Simulation summary

At the PBEsol level, Ga<sub>2</sub>AlPS<sub>3</sub> (space group Cm, No. 8) shows a volume of 21.1 Å3/atom.

According to OFR2, GeTiO<sub>3</sub> (space group P4mm, No. 99) (pressure: 4 GPa) has a volume of 11.7 Å3/atom.

At the PBEsol level, Hf<sub>2</sub>Cu<sub>2</sub>PbSiAs<sub>2</sub> (space group P-4m2, No. 115) shows a volume of 16.9 Å3/atom.

At the BLYP level, Au2Ge (space group Fm-3m) shows a volume of 22.1 Å3/atom.

At the PBEsol level, ordered Hf<sub>2</sub>In<sub>0.5</sub>Al<sub>0.5</sub> (space group Cmmm, No. 65) shows a volume of 20.6 Å3/atom.

At the PET-MAD-S 1.6 (machine-learned potential) level, SrCu<sub>2</sub>O<sub>3</sub> (strontium copper oxide) (space group Pmmn, No. 59) shows a volume of 13.2 Å3/atom.

According to PBEsol, ScAgSe<sub>2</sub> (scandium silver selenide) (space group P-3m1, No. 164) (ε<sub>biax</sub> = +2.25% in the (10-10) plane) has a volume of 21.3 Å3/atom.

According to SevenNet-l3i5 (machine-learned potential), EuPd6Bi (space group Cmmm) has a volume of 18.1 Å3/atom.

According to SevenNet-l3i5 (machine-learned potential), A15 Nb has a volume of 18.8 Å3/atom. As measured, Nb (Im-3m) has a volume of 18.56 Å³/atom (diffraction).

At the r2SCAN level, Sc<sub>3</sub>AlO (scandium aluminum oxide) (space group Pm-3m, No. 221) (ε<sub>biax</sub> = +1.5% in the (111) plane) shows a volume of 17.2 Å3/atom.

According to r2SCAN, intermetallic Cr<sub>2</sub>Pt<sub>3</sub> (space group I4/mmm, No. 139) (remark: doubtful: it relaxed to a cell whose proportions differ from the given one's by over 8%) has a volume of 14.9 Å3/atom.

According to PBEsol, Ti3Te4 (space group C2/m) (at 3 GPa) has a volume of 22.1 Å3/atom.

According to r2SCAN, MgAgAlSe<sub>3</sub> (magnesium silver aluminum selenide) (space group Cm, No. 8) (ordering with Cm symmetry, 57% of pairs unlike) has a volume of 25.4 Å3/atom.

At the r2SCAN level, BeMg<sub>3</sub>S<sub>2</sub>Te<sub>2</sub> (space group R3m, No. 160) shows a volume of 25.3 Å3/atom.

According to PBEsol, Pd<sub>10</sub>InHgSe<sub>2</sub> (palladium indium mercury selenide) (space group I4/mmm, No. 139) (ε<sub>biax</sub> = -2% in the (001) plane) has a volume of 15.9 Å3/atom.

At the LDA level, PbCdSn<sub>2</sub>Se<sub>4</sub> (lead cadmium tin selenide) (space group P2/m, No. 10) shows a volume of 25.0 Å3/atom.